Calculations on C2H9NO6P2 (P-1) with r2SCAN+rVV10 (remark: has imaginary modes; without LO-TO splitting) yield a highest-frequency Γ mode without LO–TO splitting of 3413 cm-1.
Calculations on CaAl2O4 (P21/m) with DFT (r2SCAN) (remark: without LO-TO splitting) yield a highest-frequency Γ mode without LO–TO splitting of 756 cm-1.
Calculations on BaZrGe3O9 (P-6c2) with DFT (r2SCAN) (remark: without LO-TO splitting) yield a highest-frequency Γ mode without LO–TO splitting of 922 cm-1. Experiment gives it a highest zone-centre phonon of 908 cm⁻¹ (powder, Raman).
With DFT (r2SCAN), we obtain for Cd2SnSiP4 (I-4) (remark: without LO-TO splitting) a highest-frequency Γ mode without LO–TO splitting of 455 cm-1.
Calculations on rhombohedral bismuth ferrite (R3c) with r2SCAN+U (remark: without LO-TO splitting) yield a highest-frequency Γ mode without LO–TO splitting of 654 cm-1. As measured, BiFeO3 (R3c) has a highest zone-centre phonon of 525 cm⁻¹ (rhombohedral R3c, bulk sample, E mode, Raman spectroscopy).
Calculations on stibivanite (VSb2O5) (C2/c) with r2SCAN+U (remark: without LO-TO splitting) yield a highest-frequency Γ mode without LO–TO splitting of 1015 cm-1.
With DFT (r2SCAN), we obtain for InVO2(SeO3)2 (Pm) (remark: has imaginary modes; without LO-TO splitting) a highest-frequency Γ mode without LO–TO splitting of 1030 cm-1.
With DFT (r2SCAN), we obtain for Al2GeS4 (Cccm) (remark: has imaginary modes; without LO-TO splitting) a highest-frequency Γ mode without LO–TO splitting of 513 cm-1.